## CaGdSb (space group I4/mmm)
r²SCAN results
cell volume per atom: 30.8 Å^3/atom

## Na2InAlTe4 (space group I-42m)
HSE06 results
cell volume per atom: 30.4 Å^3/atom

## PdV2O6 (space group C2/c)
r2SCAN+U results
cell volume per atom: 13.9 Å^3/atom

## Bi2TeSe5 (space group P21/m)
r2SCAN+D4 results
cell volume per atom: 32.6 Å^3/atom

## Rh4SnSb (space group Cmcm)
r²SCAN results
cell volume per atom: 15.9 Å^3/atom

## Cd2Ge2AsP3 (space group C2)
r2SCAN+rVV10 results
cell volume per atom: 22.9 Å^3/atom

## 3R-molybdenum disulphide (space group R3m)
r2SCAN+rVV10 results
cell volume per atom: 18.0 Å^3/atom
expt.: volume 17.61 Å³/atom (diffraction)

## NaZn2GaSe4 (space group I-42m)
r²SCAN results
cell volume per atom: 24.6 Å^3/atom

## InSi3C3N (space group Pm)
r²SCAN results
cell volume per atom: 11.3 Å^3/atom

## stannite-type copper zinc germanium sulfide
r2SCAN+rVV10 results
cell volume per atom: 18.3 Å^3/atom

## BaCrO4 (space group Pnma)
r²SCAN results
cell volume per atom: 15.4 Å^3/atom
expt.: volume 15.38 Å³/atom (diffraction)

## YCoSi2 (space group Cmcm)
r²SCAN results
cell volume per atom: 16.1 Å^3/atom

## Sr2AuIn3 (space group Cm)
r²SCAN results
cell volume per atom: 28.1 Å^3/atom

## MoSi2O6 (space group C2/c)
r2SCAN+U results
cell volume per atom: 12.3 Å^3/atom

## Rb2InTe2 (space group P2_1/c)
r2SCAN+rVV10 results
cell volume per atom: 42.7 Å^3/atom

## Sr2Al6O11 (space group Pnnm)
PBE0 results
cell volume per atom: 11.8 Å^3/atom
expt.: volume 11.84 Å³/atom (diffraction)

## Sr2Pd3Tl5 (space group Cmc21)
r²SCAN results
cell volume per atom: 24.8 Å^3/atom

## ScMo2O6 (space group P2_1)
r2SCAN+U results
cell volume per atom: 11.6 Å^3/atom

## CrCoB3 (space group Cmcm)
r²SCAN results
cell volume per atom: 7.7 Å^3/atom

## rutile-type iridium oxide
r²SCAN results
cell volume per atom: 10.6 Å^3/atom
expt.: volume 10.68 Å³/atom (diffraction)

## Ho4H9 (space group I4/mmm)
r²SCAN results
cell volume per atom: 10.3 Å^3/atom

## Ga2Sn3Bi2 (space group Pnnm)
r2SCAN+rVV10 results
cell volume per atom: 26.6 Å^3/atom

## Ba3Al2O6 (space group P21/c), no spin
r²SCAN results
cell volume per atom: 16.3 Å^3/atom

## SnP2S6 (space group R3)
r2SCAN+rVV10 results
cell volume per atom: 22.6 Å^3/atom